PET-OMat-S (machine-learned potential) gives ZnNb2C (space group P6_3/mmc) a mean atomic volume of 14.9 Å3/atom.
r2SCAN meta-GGA gives Ga2BNP2 (space group Cm) a mean atomic volume of 14.2 Å3/atom.
DFT (PBEsol) gives ZnCd2Ge3As6 (space group C2) a mean atomic volume of 24.2 Å3/atom.
HSE12 predicts that PdZrGeSi (space group Pmn2_1) has a mean atomic volume of 16.3 Å3/atom.
r2SCAN meta-GGA predicts that Cu3Ru3W2 (space group Amm2) has a mean atomic volume of 13.4 Å3/atom.
PET-OMat-S (machine-learned potential) predicts that Co2Fe3 (space group Fmmm) has a mean atomic volume of 11.4 Å3/atom.
HSEsol predicts that Ca2LiNaSbP (space group Pm) has a mean atomic volume of 27.2 Å3/atom.
HISS+SOC gives Ga4PAsSb2 (space group P-4m2) a mean atomic volume of 24.6 Å3/atom.
DFT (PBEsol) gives ordered Sn0.25Si0.25Ge0.5 (space group P-4m2) a mean atomic volume of 24.6 Å3/atom.
MACE-MPA-0 (machine-learned potential) gives NiSi2 (space group I4/mcm) a mean atomic volume of 12.6 Å3/atom. When NiSi2 (Fm-3m) is measured, the volume is 13.17 Å³/atom (diffraction).
DFT (PBEsol) predicts that Au6In (space group C2/m) has a mean atomic volume of 17.5 Å3/atom.
DFT (PBEsol) gives Rh2IrTe3S6 (space group C2/m) a mean atomic volume of 20.7 Å3/atom.